PbS2O3 (Pbca): calculated and measured properties

Density. Experiment gives 5.18 g/cm³ and 5.3 g/cm³ (orthorhombic, calculated from X-ray cell). Calculations give 5.39 g/cm³ with r2SCAN+rVV10.

Volume. In the lab it is 16.68 Å³/atom (293 K, diffraction) and 16.67 Å³/atom (293 K, diffraction). Calculations give 16.39 Å³/atom with r2SCAN+rVV10.

Formation energy. Measurements give -150.1 kcal/mol, or -1.085 eV/atom (formation enthalpy, 298 K), -145.6 kcal/mol, or -1.052 eV/atom (formation enthalpy) and -661.3 kJ/mol, or -1.142 eV/atom (formation enthalpy, 298.15 K). Calculations give -1.207 eV/atom with r2SCAN+rVV10.